{"formula": "FrKCl2", "sg": "R-3m", "xc": "HISS", "calculated largest eigenvalue gap in the neighborhood of the Fermi level [eV]": 6.393, "calculated E_gap (HOMO-LUMO) [eV]": 6.393}
{"formula": "orthorhombic CuAlSeTe", "sg": "#24", "xc": "revM06", "calculated largest eigenvalue gap in the neighborhood of the Fermi level [eV]": 3.414, "calculated E_gap (HOMO-LUMO) [eV]": 3.414}
{"formula": "MgHg4Se5", "sg": "F222", "xc": "r2SCANh", "calculated largest eigenvalue gap in the neighborhood of the Fermi level [eV]": 0.331, "calculated E_gap (HOMO-LUMO) [eV]": 0.331}
{"formula": "MnSbS2Br", "sg": "C2/m", "case": "Cr substituting for Mn (next to 4 Br and 2 S), 16.7% Cr", "xc": "HSE06", "remark": "doubtful", "calculated largest eigenvalue gap in the neighborhood of the Fermi level [eV]": 1.354}
{"formula": "tetradymite-type Sb2SeTe2", "case": "Al_Sb defect, sublattice concentration 1/14", "xc": "HSE06", "calculated largest eigenvalue gap in the neighborhood of the Fermi level [eV]": 0.767, "calculated E_gap (HOMO-LUMO) [eV]": 0.767, "experimental value": "undoped Sb2SeTe2 (R-3m): band gap 0.34 eV (296 K, optical transmission)"}
{"formula": "orthorhombic perovskite BTO", "xc": "revPBE0", "calculated largest eigenvalue gap in the neighborhood of the Fermi level [eV]": 4.526, "calculated E_gap (HOMO-LUMO) [eV]": 4.526, "experimental value": "BaTiO3 (tetragonal, P4mm): band gap 3.3 eV"}
{"formula": "KBa2TlI6", "sg": "R3", "xc": "HSE06", "calculated largest eigenvalue gap in the neighborhood of the Fermi level [eV]": 4.753, "calculated E_gap (HOMO-LUMO) [eV]": 4.753}
{"formula": "Cd5Zn2S6Se", "sg": "R3m", "case": "neutral Zn vacancy (next to 1 S and 3 Se), 42-atom cell", "xc": "HSE06", "remark": "doubtful: the moment doesn't fit the electron count, so bands are partly filled on this k-mesh", "calculated largest eigenvalue gap in the neighborhood of the Fermi level [eV]": 1.528, "calculated E_gap (HOMO-LUMO) [eV]": 0.000, "total spin moment per cell [μ_B]": 1, "largest on-site spin moment [μ_B]": 0.275}
{"formula": "c-zirconium(IV) nitride", "case": "Fe_Zr defect, sublattice concentration 1/12", "xc": "DD-RSH-CAM", "remark": "doubtful: the moment doesn't fit the electron count, so bands are partly filled on this k-mesh", "calculated largest eigenvalue gap in the neighborhood of the Fermi level [eV]": 1.065, "calculated E_gap (HOMO-LUMO) [eV]": 0.000, "total spin moment per cell [μ_B]": 4.75, "largest on-site spin moment [μ_B]": 4.130, "experimental value": "undoped Zr3N4 (cubic (c-Zr3N4), I-43d): band gap 1.6 eV"}
{"formula": "CdZn3Se4", "sg": "Amm2", "case": "Br substituting for Se (next to 2 Cd and 2 Zn), 1 in 16", "xc": "LDA", "calculated largest eigenvalue gap in the neighborhood of the Fermi level [eV]": 0.701, "calculated E_gap (HOMO-LUMO) [eV]": 0.000, "experimental value": "CdZn3Se4 (alloy, F-43m): band gap 2.46 eV (film, 15 K, photoluminescence)"}
{"formula": "monoclinic Be2La2O5", "sg": "#15", "xc": "r2SCAN+D3(BJ)", "calculated largest eigenvalue gap in the neighborhood of the Fermi level [eV]": 4.437, "calculated E_gap (HOMO-LUMO) [eV]": 4.437}
{"formula": "low quartz (silicon dioxide)", "xc": "HSE06", "calculated largest eigenvalue gap in the neighborhood of the Fermi level [eV]": 7.697, "calculated E_gap (HOMO-LUMO) [eV]": 7.697, "experimental value": "band gap 9.0 eV (quartz, approximate)"}
{"formula": "monoclinic Li2ScRhO4", "sg": "#10", "xc": "TPSSh", "calculated largest eigenvalue gap in the neighborhood of the Fermi level [eV]": 2.581, "calculated E_gap (HOMO-LUMO) [eV]": 2.581}
{"formula": "tetragonal MgGa2Te4", "sg": "#82", "case": "Bi_Mg defect, sublattice concentration 1/5", "xc": "GGA-PBEsol", "calculated largest eigenvalue gap in the neighborhood of the Fermi level [eV]": 1.033, "calculated E_gap (HOMO-LUMO) [eV]": 0.000}
{"formula": "trigonal CsSnSb", "sg": "#156", "xc": "LDA", "calculated largest eigenvalue gap in the neighborhood of the Fermi level [eV]": 0.352, "calculated E_gap (HOMO-LUMO) [eV]": 0.352}
{"formula": "alpha-tin(II) sulfide", "sg": "#62", "case": "C_S defect, sublattice concentration 1/16", "xc": "r²SCAN", "calculated largest eigenvalue gap in the neighborhood of the Fermi level [eV]": 0.921, "calculated E_gap (HOMO-LUMO) [eV]": 0.000, "experimental value": "undoped SnS (Pnma): band gap 1.01 eV (powder, diffuse reflectance spectroscopy)"}
{"formula": "johachidolite CaAlB3O7", "xc": "HSE06", "calculated largest eigenvalue gap in the neighborhood of the Fermi level [eV]": 7.284, "calculated E_gap (HOMO-LUMO) [eV]": 7.284}
{"formula": "orthorhombic Ga6AlAsSb6", "sg": "#44", "xc": "HSE06", "calculated largest eigenvalue gap in the neighborhood of the Fermi level [eV]": 0.940, "calculated E_gap (HOMO-LUMO) [eV]": 0.940}
{"formula": "monoclinic Cd5ZnS3Se3", "sg": "#8", "case": "neutral V_Cd defect (site 2 of 5), periodic cell with 24 atoms", "xc": "GGA-PBEsol", "calculated largest eigenvalue gap in the neighborhood of the Fermi level [eV]": 0.915, "calculated E_gap (HOMO-LUMO) [eV]": 0.000}
{"formula": "cubic Cs2LuAgCl6", "sg": "#225", "case": "neutral Cs_Ag defect, periodic cell with 40 atoms", "xc": "DD-r2SCANH", "calculated largest eigenvalue gap in the neighborhood of the Fermi level [eV]": 7.098, "calculated E_gap (HOMO-LUMO) [eV]": 7.098}
{"formula": "Sr3CaS4", "sg": "Cmmm", "case": "Te substituting for S (next to 1 Ca and 5 Sr), 1 in 16", "xc": "HSE06", "calculated largest eigenvalue gap in the neighborhood of the Fermi level [eV]": 3.188, "calculated E_gap (HOMO-LUMO) [eV]": 3.188}
{"formula": "tetragonal SrHfO3", "sg": "I4/mcm", "case": "Te substituting for Hf, 12.5% Te", "xc": "DD-r2SCANH", "remark": "doubtful: the cell's symmetry or starting geometry may have kept it from a lower structure", "calculated largest eigenvalue gap in the neighborhood of the Fermi level [eV]": 4.209, "calculated E_gap (HOMO-LUMO) [eV]": 4.209, "experimental value": "undoped SrHfO3 (cubic perovskite, Pm-3m): band gap 6.1 eV"}
{"formula": "Fr2Na3Br5", "sg": "C2/m", "case": "neutral O interstitial, 30-atom cell", "xc": "HISS", "remark": "doubtful", "calculated largest eigenvalue gap in the neighborhood of the Fermi level [eV]": 3.403}
{"formula": "orthorhombic Ga5AlSb6", "sg": "#25", "case": "Si_Al defect, sublattice concentration 1/4", "xc": "r2SCAN-L", "calculated largest eigenvalue gap in the neighborhood of the Fermi level [eV]": 0.299, "calculated E_gap (HOMO-LUMO) [eV]": 0.000}
{"formula": "triclinic BaAg2SiSTe3", "sg": "#1", "case": "Sb_S defect, sublattice concentration 1/4", "xc": "HSE06", "calculated largest eigenvalue gap in the neighborhood of the Fermi level [eV]": 0.654, "calculated E_gap (HOMO-LUMO) [eV]": 0.000}
{"formula": "rutile stannic oxide", "case": "Ti_Sn defect, sublattice concentration 1/8", "xc": "HSE06", "calculated largest eigenvalue gap in the neighborhood of the Fermi level [eV]": 3.474, "calculated E_gap (HOMO-LUMO) [eV]": 3.474, "experimental value": "undoped SnO2 (P42/mnm): band gap 3.6 eV (300 K, optical)"}
{"formula": "La3SeO3", "sg": "R-3", "xc": "SCAN0", "calculated largest eigenvalue gap in the neighborhood of the Fermi level [eV]": 2.849, "calculated E_gap (HOMO-LUMO) [eV]": 1.462}
{"formula": "hexagonal NaCaLuH6", "sg": "#174", "case": "neutral V_H defect (10-fold site), periodic cell with 27 atoms", "xc": "r2SCAN50", "remark": "doubtful", "calculated largest eigenvalue gap in the neighborhood of the Fermi level [eV]": 3.648}
{"formula": "scheelite-type calcium molybdate", "sg": "#88", "case": "Fe_Ca defect, sublattice concentration 1/4", "xc": "evGW0@r2SCAN", "calculated largest eigenvalue gap in the neighborhood of the Fermi level [eV]": 3.401, "calculated E_gap (HOMO-LUMO) [eV]": 3.401, "experimental value": "undoped CaMoO4 (tetragonal scheelite, I41/a): band gap 3.79 eV (powder, UV-vis diffuse reflectance)"}
{"formula": "trigonal ZnS (zinc sulphide)", "sg": "#156", "case": "Ge_Zn defect (site 2 of 8), 4.17% Ge substitution", "xc": "HSE06", "calculated largest eigenvalue gap in the neighborhood of the Fermi level [eV]": 2.084, "calculated E_gap (HOMO-LUMO) [eV]": 2.084, "experimental value": "undoped ZnS (sphalerite, F-43m): band gap 3.6 eV (at Γ)"}
{"formula": "stannite CuZn2InS4", "sg": "I-42m", "case": "Hg substituting for Zn, 1 in 8", "xc": "HSE06", "calculated largest eigenvalue gap in the neighborhood of the Fermi level [eV]": 1.849, "calculated E_gap (HOMO-LUMO) [eV]": 1.849}
{"formula": "monoclinic Li3YAs2", "sg": "#12", "case": "Se_As defect, sublattice concentration 1/8", "xc": "HSE06", "calculated largest eigenvalue gap in the neighborhood of the Fermi level [eV]": 0.696, "calculated E_gap (HOMO-LUMO) [eV]": 0.000}